r2SCAN meta-GGA predicts that LuZrTi2P2 [No. 107] (+1.5% biaxial strain in the (001) plane, other dimensions held) (remark: without LO-TO splitting) has an ω_max(Γ) of 338 cm-1.
HSE06 hybrid DFT gives Cu2As [No. 225] an electronic density of states near the Fermi level (within about 0.2 eV) of 0.309 states/eV per atom and an avg. Fermi velocity v_F of 10.26 10⁵ m/s.
r2SCAN+SOC gives NbZr2C [No. 63] an atomic volume of 16.8 A^3/atom.
r2SCAN meta-GGA predicts that InAu2Bi [No. 6] (remark: doubtful: it relaxed to a cell whose proportions differ from the given one's by over 8%) has an atomic volume of 23.1 A^3/atom.
r2SCAN meta-GGA gives AgLi2PS4 [No. 121] (+6.75% shear strain between [100] and [001]) a lowest optical-branch frequency at the BZ center (negative for an imaginary mode) of 53.24 cm-1.
PET-OMAD-S (machine-learned potential) predicts that NbNi3 [Pmmn] (+2% uniaxial strain along [010], other dimensions held) has a lowest optical-branch frequency at the BZ center (negative for an imaginary mode) of 142.2 cm-1.
r2SCAN meta-GGA predicts that Pd3Cu2Ge [Cmmm] has a lowest optical-branch frequency at the BZ center (negative for an imaginary mode) of 85.70 cm-1.
BEEF-vdW gives SrCO3 [No. 160] (+2% uniaxial strain along [1-100], other dimensions held) (remark: without LO-TO splitting) an ω_max(Γ) of 1389 cm-1. Measurements on unstrained SrCO3 (Pnma) find a highest zone-centre phonon of 1546 cm⁻¹ (298 K, Raman spectroscopy).
DFT (PBEsol) gives Mg2PtAuGa [No. 15] an electronic density of states near the Fermi level (within about 0.4 eV) of 0.306 states/eV per atom, a G_VRH of 44.03 GPa, a Young's modulus E in the Hill approximation of 115.1 GPa, an ω_max(Γ) of the simulation cell of 285.7 cm-1, a Poisson's ratio (Hill) of 0.308 and a longitudinal wave speed c_L in a polycrystal of 4.098 km/s.
r2SCAN meta-GGA predicts that ZnGeO3 [No. 155] (remark: without LO-TO splitting) has an ω_max(Γ) of 717 cm-1.
DFT (PBEsol) gives ordered Hf2In0.5Ga0.5C [No. 187] an incompressibility of 144 GPa.
r2SCAN meta-GGA predicts that ordered LaCo2As0.5P1.5 [No. 38] has a lowest optical-branch frequency at the BZ center (negative for an imaginary mode) of 98.39 cm-1.